[r2SCAN] HgZn2STe2 (space group P3m1, No. 156): volume = 27.7 Å³ per atom
[RPBE] CdTiO2S (space group P4/mmm): bulk modulus = 109 GPa
[PBEsol] Y5AlN6 (space group P31m): volume = 15.7 Å³ per atom
[PBE] PbCuZr (space group P63/mmc, No. 194), lattice fixed to that of GdCuPb (remark: doubtful): density of states within about 0.2 eV of the Fermi level = 0.654 states/eV per atom
[WC] TiHfSi4 (space group Amm2, No. 38): density of states within about 0.2 eV of the Fermi level = 0.238 states/eV per atom
[PBE0@PBE] Hg2SO4 (space group P2/c, No. 13): computed smallest direct gap = 4.812 eV
[rev-vdW-DF2] WMo3O12 (space group Pm), +0.75% shear strain between [010] and [100]: mean electron effective mass = 0.89 electron masses
[SevenNet-l3i5 (machine-learned potential)] Mg4SSeTe2 (space group P4/mmm, No. 123) (remark: without LO-TO splitting): highest zone-center phonon frequency = 272 cm⁻¹
[PBEsol] TiO2 (space group P42/nmc), at 4 GPa: lattice constant a = 3.351 Å, lattice constant c = 5.043 Å, density = 4.684 g/cm³, mean distance to the nearest neighbour = 1.889 Å, shortest distance from Ti to its first shell of neighbours = 1.889 Å, longest distance from Ti to its first shell of neighbours = 1.889 Å [experiment: TiO2 (rutile, P42/mnm) at ambient pressure: density = 4.25 g/cm³ (from X-ray cell)]
[LDA] AlInSc3N5 (space group R3m, No. 160), (0001)-plane biaxial strain: +3.6%: energy relative to the unstrained cell = 40.64 meV/atom, mean in-plane stress, positive in tension = 16.34 GPa
[PW91] AlNbHfC (space group P-3m1, No. 164), P-3m1 site ordering, fraction of unlike pairs = 17%: density of states within about 0.4 eV of the Fermi level = 0.358 states/eV per atom
[r2SCAN] HgZn2CdSe2Te2 (space group Cmm2, No. 35): computed smallest direct gap = 0.568 eV
[mBJ] Al5B2P7 (space group Imm2, No. 44), (001)-plane biaxial strain: +3%: hole mass (harmonic mean over directions) = 0.384 m_e
[BLYP] rutile NbO2 (space group P42/mnm): volume = 12.4 Å³ per atom [experiment: NbO2 (I41/a): volume = 11.71 Å³/atom (diffraction)]
[LDA] CoP4 (space group Immm, No. 71): density of states within about 0.2 eV of the Fermi level = 0.488 states/eV per atom
[PBE] MnV3Zr2 (space group R-3m, No. 166): density of states within about 0.2 eV of the Fermi level = 1.171 states/eV per atom
[HSE06@PBE] AgInI2, sheet, -1.6% uniaxial strain along a shortest lattice vector: computed band gap = 2.71 eV
[PW91] TiLaO2Se (space group P4/mmm, No. 123): density of states within about 0.2 eV of the Fermi level = 0.398 states/eV per atom
[PBEsol] B2AsSb (space group P-4m2, No. 115) (remark: doubtful): density = 5.805 g/cm³
[PBEsol] MgTeO4 (space group Cmcm, No. 63) (remark: doubtful): computed smallest direct gap = 1.502 eV
[LDA] AlIn2P3 (space group P-3m1, No. 164): volume = 18.6 Å³ per atom
[WC] VHfO4 (space group P4/mmm, No. 123): net magnetic moment = 0.17 μB per atom
[LDA] BiSnSbS4 (space group R3m, No. 160) (remark: doubtful: it includes the strain energy of another functional's geometry): formation energy = -0.39 eV per atom
[PBE0] WSSe (space group P-3m1), +1.2% uniaxial strain along [1-100]: computed band gap = 1.91 eV [experiment: WSSe (P3m1): optical gap = 1.84 eV (film, 1 layer, photoluminescence band centre)]
[PBEsol+D3(BJ)] t-Se, (10-10)-plane biaxial strain: -0.8%: volume = 22.2 Å³ per atom [experiment: unstrained Se (P3221): volume = 27.10 Å³/atom (diffraction)]
[PBE+D3] PbSiP2 (space group R3m) (remark: doubtful: the gap is so narrow that the bands may be crossed or inverted): computed band gap = 0.12 eV
[r2SCAN] BaSrHf2O6 (space group P4/mmm), +1% uniaxial strain along [001]: lattice constant a = 4.127 Å, lattice constant c = 8.351 Å, density = 7.916 g/cm³, mean distance to the nearest neighbour = 2.236 Å, shortest distance from Hf to its first shell of neighbours = 2.058 Å, longest distance from Hf to its first shell of neighbours = 2.117 Å
[PBEsol] PbZrBa2O6 (space group P4/mmm, No. 123), (110)-plane biaxial strain: -1%: mean electron effective mass = 0.29 electron masses
[PBE] CrScC2 (space group Cmcm, No. 63): largest spin moment on one atom = 0.000 μB
[PBEsol] Zn5Mg3O8 (space group P3m1, No. 156), uniaxial strain ε = +2% along [1-100]: mean transverse strain = -0.743 %
[r2SCAN] MoYSe3 (space group P3m1, No. 156), +3.6% (0001) biaxial strain, out-of-plane dimension fixed: net magnetic moment = 0.47 μB per atom
[revPBE] CsCl-type PdAl, uniaxial strain ε = +1.6% along [110]: density of states within about 0.2 eV of the Fermi level = 0.327 states/eV per atom, energy relative to the unstrained cell = 1.294 meV/atom, uniaxial stress, positive in tension = 2.103 GPa